Simulation summary

HSE run on Ca7MgV4O12 (P3m1) finished: maximum local moment m_max = 2.22 μ_B, μ_0M = 0.00 T, energy gain of the FM state over the most stable alternative spin configuration = -116 meV per magnetic atom
HSE run on Mn12Ge11SiO36 (P1, #1) (remark: the magnetic order is undecided) finished: maximum local moment m_max = 4.24 μ_B, μ_0M = 0.00 T, energy gain of the FM state over the most stable alternative spin configuration = -22 meV per magnetic atom
r²SCAN run on TiZnSb (P4/nmm, #129) finished: maximum local moment m_max = 0.53 μ_B, μ_0M = 0.00 T, unsigned degree of spin polarisation at E_F = 0.00 %, energy gain of the FM state over the most stable alternative spin configuration = -4.1 meV per magnetic atom
r²SCAN run on TcSi23O48 (C2, #5) (remark: the magnetic order is undecided) finished: maximum local moment m_max = 1.50 μ_B, μ_0M = 0.04 T, energy gain of the FM state over the most stable alternative spin configuration = 0.0 meV per magnetic atom
r²SCAN run on Ca8Gd15MnO32 (C2/m) (remark: the magnetic order is undecided) finished: maximum local moment m_max = 6.85 μ_B, μ_0M = 0.22 T, energy gain of the FM state over the most stable alternative spin configuration = -6 meV per magnetic atom
r²SCAN run on Zr2CrAl3 (R-3m, #166) finished: maximum local moment m_max = 3.04 μ_B, μ_0M = 0.00 T, unsigned degree of spin polarisation at E_F = 0.00 %, energy gain of the FM state over the most stable alternative spin configuration = -164 meV per magnetic atom
r²SCAN run on Fe8Co16BeSn7 (Fm-3m) finished: maximum local moment m_max = 3.17 μ_B, μ_0M = 1.31 T, unsigned degree of spin polarisation at E_F = 100 %, energy gain of the FM state over the most stable alternative spin configuration = 133 meV per magnetic atom
r²SCAN run on Ca15Rh(O2)16 (I4/mmm, #139) finished: maximum local moment m_max = 2.09 μ_B, μ_0M = 0.00 T, energy gain of the FM state over the most stable alternative spin configuration = -1 meV per magnetic atom
r²SCAN run on Ta2V2Sn2C3 (C2/m, #12) finished: maximum local moment m_max = 0.50 μ_B, μ_0M = 0.00 T, unsigned degree of spin polarisation at E_F = 0.00 %, energy gain of the FM state over the most stable alternative spin configuration = -14.5 meV per magnetic atom
r²SCAN+U run on Ba4La2Fe3GaO12F2 (P4mm) finished: maximum local moment m_max = 3.89 μ_B, μ_0M = 0.00 T, energy gain of the FM state over the most stable alternative spin configuration = -236 meV per magnetic atom
r²SCAN run on CaMg2Ni9 (R-3m) finished: maximum local moment m_max = 0.55 μ_B, μ_0M = 0.29 T, unsigned degree of spin polarisation at E_F = 49 %, energy gain of the FM state over the most stable alternative spin configuration = 18 meV per magnetic atom
r²SCAN run on LiCu3Co6O12 (P-31m, #162) (remark: the magnetic order is undecided) finished: maximum local moment m_max = 0.20 μ_B, μ_0M = 0.01 T, unsigned degree of spin polarisation at E_F = 22 %, energy gain of the FM state over the most stable alternative spin configuration = -2.1 meV per magnetic atom
r²SCAN run on Mo3Co2Si3 (Cmcm, #63) finished: maximum local moment m_max = 0.66 μ_B, μ_0M = 0.16 T, unsigned degree of spin polarisation at E_F = 44 %, energy gain of the FM state over the most stable alternative spin configuration = 12 meV per magnetic atom
r²SCAN run on MgNi3Cu2 (R3m, #160) (remark: the magnetic order is undecided) finished: maximum local moment m_max = 0.22 μ_B, μ_0M = 0.10 T, unsigned degree of spin polarisation at E_F = 28 %, energy gain of the FM state over the most stable alternative spin configuration = 2 meV per magnetic atom
r²SCAN+U run on TlAl7Cr7SnSb8O48 (C2, #5) (remark: the magnetic order is undecided) finished: maximum local moment m_max = 1.76 μ_B
r²SCAN run on GaGeVO5 (Pnma, #62) finished: maximum local moment m_max = 1.52 μ_B, μ_0M = 0.00 T, energy gain of the FM state over the most stable alternative spin configuration = -15 meV per magnetic atom
r²SCAN+U run on Ti4O5 (I4/m, #87) finished: maximum local moment m_max = 0.88 μ_B, μ_0M = 0.00 T, energy gain of the FM state over the most stable alternative spin configuration = -231 meV per magnetic atom
r²SCAN run on GdAg7TiV7O8F32 (P1, #1) (remark: the magnetic order is undecided) finished: maximum local moment m_max = 6.85 μ_B, μ_0M = 0.12 T, energy gain of the FM state over the most stable alternative spin configuration = 0.0 meV per magnetic atom
HSE run on CuV2O6 (P21/c, #14) (remark: the magnetic order is undecided) finished: maximum local moment m_max = 0.76 μ_B, μ_0M = 0.10 T, energy gain of the FM state over the most stable alternative spin configuration = 0.0 meV per magnetic atom [observed: CuV2O6 (triclinic, P-1): ordered moment 0.7 μB (for Cu, 0 K, powder neutron diffraction with NMR extrapolation)]
r²SCAN run on HfMnHg2 (P4/nmm) finished: maximum local moment m_max = 4.24 μ_B, μ_0M = 0.00 T, unsigned degree of spin polarisation at E_F = 0.00 %, energy gain of the FM state over the most stable alternative spin configuration = -6 meV per magnetic atom
r²SCAN run on Mn3TiN4 (Pm-3m, #221) (remark: the magnetic order is undecided) finished: maximum local moment m_max = 3.36 μ_B, μ_0M = 0.55 T, unsigned degree of spin polarisation at E_F = 2 %
r²SCAN+U run on NiPtO3 (R3c, #161) finished: maximum local moment m_max = 1.66 μ_B, μ_0M = 0.00 T, energy gain of the FM state over the most stable alternative spin configuration = -19 meV per magnetic atom
HSE run on Ac2AlVO6 (I4/mmm) finished: maximum local moment m_max = 1.49 μ_B, μ_0M = 0.00 T, energy gain of the FM state over the most stable alternative spin configuration = -11 meV per magnetic atom
r²SCAN+rVV10 run on ordered Ta7Te3.5Se9.5 (R3, #146) finished: maximum local moment m_max = 0.24 μ_B, μ_0M = 0.00 T, unsigned degree of spin polarisation at E_F = 0.00 %, energy gain of the FM state over the most stable alternative spin configuration = -7 meV per magnetic atom
r²SCAN run on Co3SeS5 (P21, #4) finished: maximum local moment m_max = 1.18 μ_B, μ_0M = 0.26 T, unsigned degree of spin polarisation at E_F = 100 %, energy gain of the FM state over the most stable alternative spin configuration = 33 meV per magnetic atom
r²SCAN+U run on CoOF (Pmn21) finished: maximum local moment m_max = 2.82 μ_B, μ_0M = 0.00 T
r²SCAN+U run on Ba4CaLaFe6O16 (Pmmm, #47) finished: maximum local moment m_max = 3.72 μ_B, μ_0M = 0.00 T, unsigned degree of spin polarisation at E_F = 0.00 %, energy gain of the FM state over the most stable alternative spin configuration = -145 meV per magnetic atom
r²SCAN+rVV10 run on HfIn14Sb15 (I-4) (remark: the magnetic order is undecided) finished: maximum local moment m_max = 0.38 μ_B, μ_0M = 0.01 T, unsigned degree of spin polarisation at E_F = 85 %, energy gain of the FM state over the most stable alternative spin configuration = 0.0 meV per magnetic atom
r²SCAN run on MnAlSi62 (R3m, #160) finished: maximum local moment m_max = 3.18 μ_B, μ_0M = 0.00 T, energy gain of the FM state over the most stable alternative spin configuration = -34 meV per magnetic atom
r²SCAN+U run on KCa6V4O17 (R-3m, #166) (remark: the magnetic order is undecided) finished: maximum local moment m_max = 0.89 μ_B, μ_0M = 0.03 T, energy gain of the FM state over the most stable alternative spin configuration = 0.0 meV per magnetic atom
r²SCAN run on Ti4(CN2)N4 (Immm, #71) (remark: the magnetic order is undecided) finished: maximum local moment m_max = 0.21 μ_B, μ_0M = 0.06 T, unsigned degree of spin polarisation at E_F = 2 %, energy gain of the FM state over the most stable alternative spin configuration = -1 meV per magnetic atom
r²SCAN+U run on RbNiVO4 (R-3) finished: maximum local moment m_max = 1.69 μ_B, μ_0M = 0.00 T, energy gain of the FM state over the most stable alternative spin configuration = -24 meV per magnetic atom